Task: estimate the G0W0 with the Bethe-Salpeter equation (from r²SCAN) result for Ba2AlH7 [C2/c] (remark: estimated for the indirect exciton, with the direct one at 4.58 eV).
Answer: computed G0W0+BSE optical gap 4.44 eV

Task: estimate the G0W0 with the Bethe-Salpeter equation (from r²SCAN) result for Ca1 K2 O4 Sn1 [C2/m].
Answer: computed G0W0+BSE optical gap 4.18 eV, lowest direct exciton energy (G0W0+BSE) 4.18 eV and computed excitonic binding energy entering the optical bandgap 0.51 eV

Task: estimate the G0W0 with the Bethe-Salpeter equation (from r²SCAN) result for Ba1 Cl1 N1 Sr1 [R$\bar{3}$m].
Answer: computed G0W0+BSE optical gap 2.33 eV, lowest direct exciton energy (G0W0+BSE) 2.33 eV and computed excitonic binding energy entering the optical bandgap 0.39 eV

Q: What does G0W0 with the Bethe-Salpeter equation (from r²SCAN) give for O26 Sr12 [P$\bar{1}$]?
A: The computed G0W0+BSE optical gap is 0.87 eV, the lowest direct exciton energy (G0W0+BSE) is 0.87 eV and the binding energy E$_{b}$ of the lowest singlet exciton (G₀W₀ bands) is 2.20 eV.

Q: What does G0W0 with the Bethe-Salpeter equation (from r²SCAN) give for cesium hexachlorotantalate [C2/c]?
A: The computed G0W0+BSE optical gap is 3.46 eV, the lowest direct exciton energy (G0W0+BSE) is 3.47 eV and the computed excitonic binding energy entering the optical bandgap is 1.79 eV.

Q: What does G0W0 with the Bethe-Salpeter equation (from r²SCAN) give for Li1 Na2 O4 P1 [Pc] (remark: estimated for the indirect exciton, with the direct one at 7.28 eV)?
A: The computed G0W0+BSE optical gap is 7.16 eV.

Task: estimate the G0W0 with the Bethe-Salpeter equation (from r²SCAN) result for LaAcCl6 [P-6].
Answer: computed G0W0+BSE optical gap 6.96 eV, lowest direct exciton energy (G0W0+BSE) 6.96 eV and computed excitonic binding energy entering the optical bandgap 0.86 eV

Task: estimate the G0W0 with the Wannier-Mott model (from r²SCAN) result for As1 Ba1 H1 Mg1 [P31m] (remark: with the Wannier-Mott model standing in for that equation, estimated for the indirect exciton, with the direct one at 2.85 eV).
Answer: computed G0W0+BSE optical gap 2.52 eV

Task: estimate the G0W0 with the Bethe-Salpeter equation (from r²SCAN) result for Hf1 K2 S3 [Fddd] (remark: estimated for the indirect exciton, with the direct one at 3.31 eV).
Answer: computed G0W0+BSE optical gap 3.12 eV

Q: What does G0W0 with the Wannier-Mott model (from r²SCAN) give for rhombohedral cesium germanium chloride (remark: with the binding by the Wannier-Mott model)?
A: The computed G0W0+BSE optical gap is 3.23 eV.

Task: estimate the G0W0 with the Bethe-Salpeter equation (from r²SCAN) result for Br3 Cd1 Na1 [R$\bar{3}$] (remark: estimated for the indirect exciton, with the direct one at 4.83 eV).
Answer: computed G0W0+BSE optical gap 4.70 eV

Q: What does G0W0 with the Bethe-Salpeter equation (from r²SCAN) give for CaF2·6H2O [R-3]?
A: The computed G0W0+BSE optical gap is 8.80 eV, the lowest direct exciton energy (G0W0+BSE) is 8.83 eV and the computed excitonic binding energy entering the optical bandgap is 1.22 eV.

Task: estimate the G0W0 with the Bethe-Salpeter equation (from r²SCAN) result for cotunnite (lead chloride) (remark: estimated for the indirect exciton, with the direct one at 5.30 eV).
Answer: computed G0W0+BSE optical gap 5.19 eV
Experiment gives it a band gap of 4.88 eV (orthorhombic, 298 K).

Q: What does G0W0 with the Bethe-Salpeter equation (from r²SCAN) give for K1 Li3 S2 [P4/nmm]?
A: The computed G0W0+BSE optical gap is 5.13 eV, the lowest direct exciton energy (G0W0+BSE) is 5.16 eV and the computed excitonic binding energy entering the optical bandgap is 0.52 eV.

Task: estimate the G0W0 with the Bethe-Salpeter equation (from r²SCAN) result for smithsonite (ZnCO3) [R-3c] (remark: estimated for the indirect exciton, with the direct one at 6.12 eV).
Answer: computed G0W0+BSE optical gap 5.15 eV

Task: estimate the G0W0 with the Bethe-Salpeter equation (from r²SCAN) result for potassium peroxide [Immm] (remark: estimated for the indirect exciton, with the direct one at 3.51 eV).
Answer: computed G0W0+BSE optical gap 3.32 eV

Task: estimate the G0W0 with the Bethe-Salpeter equation (from r²SCAN) result for rubidium germanium chloride [P2$_{1}$/m].
Answer: computed G0W0+BSE optical gap 4.99 eV, lowest direct exciton energy (G0W0+BSE) 5.00 eV and computed excitonic binding energy entering the optical bandgap 1.13 eV
As measured, it has an optical gap of 3.9 eV (powder, UV-visible absorption edge).

Task: estimate the G0W0 with the Wannier-Mott model (from r²SCAN) result for YTh2SiN5 [Ccce] (remark: with the binding by the Wannier-Mott model).
Answer: computed G0W0+BSE optical gap 2.51 eV

Q: What does G0W0 with the Bethe-Salpeter equation (from r²SCAN) give for Cs3AlO3 [P21/c]?
A: The computed G0W0+BSE optical gap is 4.34 eV, the lowest direct exciton energy (G0W0+BSE) is 4.34 eV and the computed excitonic binding energy entering the optical bandgap is 0.55 eV.

Task: estimate the G0W0 with the Bethe-Salpeter equation (from r²SCAN) result for Ba2 Hf1 O6 Zr1 [Fm$\bar{3}$m].
Answer: computed G0W0+BSE optical gap 4.95 eV, lowest direct exciton energy (G0W0+BSE) 4.95 eV and computed excitonic binding energy entering the optical bandgap 0.45 eV

Task: estimate the G0W0 with the Bethe-Salpeter equation (from r²SCAN) result for Ca1 Lu2 O4 [Fd$\bar{3}$m] (remark: estimated for the indirect exciton, with the direct one at 5.62 eV).
Answer: computed G0W0+BSE optical gap 5.48 eV

Q: What does G0W0 with the Bethe-Salpeter equation (from r²SCAN) give for F4 O4 Os1 Th1 [F$\bar{4}$3m]?
A: The computed G0W0+BSE optical gap is 3.23 eV, the lowest direct exciton energy (G0W0+BSE) is 3.23 eV and the computed excitonic binding energy entering the optical bandgap is 3.03 eV.

Task: estimate the G0W0 with the Bethe-Salpeter equation (from r²SCAN) result for Cs1 H2 P1 [P2$_{1}$/m].
Answer: computed G0W0+BSE optical gap 3.11 eV, lowest direct exciton energy (G0W0+BSE) 3.11 eV and computed excitonic binding energy entering the optical bandgap 1.12 eV

Q: What does G0W0 with the Bethe-Salpeter equation (from r²SCAN) give for Cs1 S2 Sc1 [I$\bar{4}$2d]?
A: The computed G0W0+BSE optical gap is 4.09 eV, the lowest direct exciton energy (G0W0+BSE) is 4.09 eV and the computed excitonic binding energy entering the optical bandgap is 0.81 eV.

Q: What does G0W0 with the Bethe-Salpeter equation (from r²SCAN) give for B2 Be2 O5 [Cmc2$_{1}$] (remark: estimated for the indirect exciton, with the direct one at 10.44 eV)?
A: The computed G0W0+BSE optical gap is 10.21 eV.

Q: What does G0W0 with the Bethe-Salpeter equation (from r²SCAN) give for Na7 Nb1 Se8 Si1 [P$\bar{4}$]?
A: The computed G0W0+BSE optical gap is 2.48 eV, the lowest direct exciton energy (G0W0+BSE) is 2.54 eV and the computed excitonic binding energy entering the optical bandgap is 0.85 eV.

Q: What does G0W0 with the Bethe-Salpeter equation (from r²SCAN) give for Cl6 Sc1 Y1 [R3] (remark: estimated for the indirect exciton, with the direct one at 5.62 eV)?
A: The computed G0W0+BSE optical gap is 5.39 eV.

Q: What does G0W0 with the Bethe-Salpeter equation (from r²SCAN) give for ussingite (Na$_{2}$AlSi$_{3}$O$_{8}$(OH))?
A: The computed G0W0+BSE optical gap is 7.30 eV, the lowest direct exciton energy (G0W0+BSE) is 7.32 eV and the computed excitonic binding energy entering the optical bandgap is 1.09 eV.

Q: What does G0W0 with the Wannier-Mott model (from r²SCAN) give for Ag2 Cl5 Pd1 [P$\bar{1}$] (remark: with the Wannier-Mott model standing in for that equation)?
A: The computed G0W0+BSE optical gap is 0.39 eV.

Task: estimate the G0W0 with the Bethe-Salpeter equation (from r²SCAN) result for O30 Sr14 [P$\bar{1}$].
Answer: computed G0W0+BSE optical gap 0.65 eV and binding energy E$_{b}$ of the lowest singlet exciton (G₀W₀ bands) 1.61 eV

Task: estimate the G0W0 with the Bethe-Salpeter equation (from r²SCAN) result for vacancy-ordered double perovskite cesium hexachlorostannate.
Answer: computed G0W0+BSE optical gap 4.28 eV, lowest direct exciton energy (G0W0+BSE) 4.28 eV and computed excitonic binding energy entering the optical bandgap 1.19 eV
When it is measured, the optical gap is 4.89 eV (powder, diffuse reflectance).

Q: What does G0W0 with the Bethe-Salpeter equation (from r²SCAN) give for RbNa2BP2 [I4/mmm]?
A: The computed G0W0+BSE optical gap is 2.76 eV, the lowest direct exciton energy (G0W0+BSE) is 2.76 eV and the computed excitonic binding energy entering the optical bandgap is 0.63 eV.